{"formula": "CuAlI3Br", "sg": "Cm, No. 8", "case": "under an applied pressure of 1 GPa", "xc": "PBE+D3(BJ)", "atomic volume [Å³/atom]": 28.0}
{"formula": "Ru2PtNi", "sg": "P4mm, No. 99", "case": "+2.4% biaxial strain parallel to (001)", "xc": "DFT (r2SCAN)", "atomic volume [Å³/atom]": 13.5}
{"formula": "3C-SiC", "sg": "F-43m", "case": "+1% biaxial strain in the (001) plane", "xc": "PET-MAD-S 1.6+D3(BJ) (machine-learned potential)", "atomic volume [Å³/atom]": 10.4, "measured": "unstrained SiC (F-43m): volume = 10.35 Å³/atom (diffraction)"}
{"formula": "Co7PtPd6", "sg": "P4/mmm, No. 123", "xc": "DFT (PBEsol)", "atomic volume [Å³/atom]": 12.7}
{"formula": "Ti2GaAl", "sg": "Cmmm, No. 65", "case": "-0.75% biaxial strain parallel to (100)", "xc": "DFT (PBEsol)", "atomic volume [Å³/atom]": 15.3}
{"formula": "Hf5NbC6", "sg": "C2/m", "case": "-1% biaxial strain in the (001) plane", "xc": "DFT (PBE)", "atomic volume [Å³/atom]": 12.1}
{"formula": "BN", "sg": "P-6m2", "case": "+3% uniaxial strain along [11-20]", "xc": "GFN1-xTB (tight binding)", "atomic volume [Å³/atom]": 9.4, "measured": "unstrained BN (F-43m): volume = 5.91 Å³/atom (diffraction)"}
{"formula": "Na3LiS4", "sg": "P-3m1", "case": "+1.2% biaxial strain in the (0001) plane", "xc": "DFT (PBEsol)", "atomic volume [Å³/atom]": 20.7}